Simulation summary

Sc$_3$Bi$_2$Se in Immm was studied in optB86b-vdW, where its V/N equals 24.5 Å^3/atom. Within SevenNet-l3i5+D3(BJ) (machine-learned potential), MgAg$_2$SnSe$_4$ in I-42m ((100) in-plane biaxial strain of +0.5%) is found to have a V/N of 27.2 Å^3/atom. Within EAM (force field), TiMo in Amm2 is found to have a V/N of 16.6 Å^3/atom. SrPd$_2$Ge$_2$ in I4/mmm was studied in PBEsol, where its V/N equals 19.4 Å^3/atom. In experiments on BeO (P63mc), the volume is 6.90 Å³/atom (diffraction). Within GAM, BeO in P63/m is found to have a V/N of 8.7 Å^3/atom. Within r²SCAN, MoHfFeAl in P4mm is found to have a V/N of 15.9 Å^3/atom. Within rVV10, BiSbTe$_2$Br$_2$ in Pm is found to have a V/N of 35.7 Å^3/atom. In the lab, CsPbBr3 (Pnma) shows a volume of 39.66 Å³/atom (293 K, diffraction). CsPbBr3 in R-3c was studied in PET-OMAD-S (machine-learned potential), where its V/N equals 39.4 Å^3/atom. Within LDA, In$_3$AlP$_2$As$_2$ in P3m1 is found to have a V/N of 24.9 Å^3/atom. Experiment gives LaVO4 (P21/c) at ambient pressure a volume of 13.90 Å³/atom (293 K, diffraction). tetragonal lanthanum vanadate in I4$_1$/amd (at 1.5 gigapascals) was studied in SevenNet-0 (machine-learned potential), where its V/N equals 15.4 Å^3/atom. BaScAu$_2$Ga$_2$ in P-3m1 was studied in BEEF-vdW, where its V/N equals 24.0 Å^3/atom. TiCo$_2$Al$_2$ in I4/mmm was studied in EAM (force field), where its V/N equals 14.4 Å^3/atom. K3AgCl4 in Cmmm was studied in MACE-MPA-0 (machine-learned potential) (remark: doubtful: it relaxed to a cell whose proportions differ from the given one's by over 8%), where its V/N equals 31.3 Å^3/atom. Au$_3$Al in Immm was studied in LDA, where its V/N equals 16.2 Å^3/atom. Within LDA, K$_2$TlInCl$_8$ in I-4 is found to have a V/N of 27.2 Å^3/atom. When unstrained NaBr (Fm-3m) is measured, the volume is 26.64 Å³/atom (diffraction). Within PBEsol, rock-salt sodium bromide in Fm-3m (ε_[110] = -2%, uniaxial) is found to have a V/N of 25.7 Å^3/atom. Measurements on Ba2ZrO4 (I4/mmm) find a volume of 17.16 Å³/atom (diffraction). K2NiF4-type Ba$_2$ZrO$_4$ was studied in r²SCAN, where its V/N equals 16.9 Å^3/atom. LaAlSe$_2$ in Pmn2$_1$ was studied in HSE06, where its V/N equals 24.2 Å^3/atom. Hf$_2$CN$_4$ in P-3m1 was studied in optB88-vdW, where its V/N equals 12.4 Å^3/atom. Within PET-OMat-S (machine-learned potential), Ru$_4$Al$_3$Sn in Pmmm is found to have a V/N of 14.4 Å^3/atom. F in R-3m (at 4.5 GPa) was studied in r2SCAN+D3(BJ) (remark: doubtful), where its V/N equals 11.2 Å^3/atom. Within vdW-DF2, Ba$_2$SrAs$_2$ in P-3m1 is found to have a V/N of 39.6 Å^3/atom. Within PBEsol, Al$_4$NPAs$_2$ in Pm is found to have a V/N of 18.5 Å^3/atom. Within PBEsol, KRhTe$_2$ in P-3m1 is found to have a V/N of 27.6 Å^3/atom. PtRhCuAl in P4$_2$/mmc was studied in optB88-vdW, where its V/N equals 13.7 Å^3/atom. Sc$_2$H$_2$FBr$_3$ in P3m1 was studied in r2SCAN+D3(BJ), where its V/N equals 16.8 Å^3/atom. Pt$_2$Te in P6$_3$/mmc was studied in r²SCAN, where its V/N equals 19.6 Å^3/atom. BeZnTeS in Pm was studied in PBEsol, where its V/N equals 20.5 Å^3/atom. Within HSE06, Ra$_3$SrO$_4$ in Cmmm is found to have a V/N of 21.8 Å^3/atom. MnRh2Ga in Fm-3m (+1.5% uniaxial strain along [001]) was studied in HSE06, where its V/N equals 13.9 Å^3/atom. Li2BaTiO4 in I-42m was studied in PBEsol+U, where its V/N equals 13.2 Å^3/atom. Within mBEEF, Sc$_3$N$_2$ in P-3m1 is found to have a V/N of 14.3 Å^3/atom.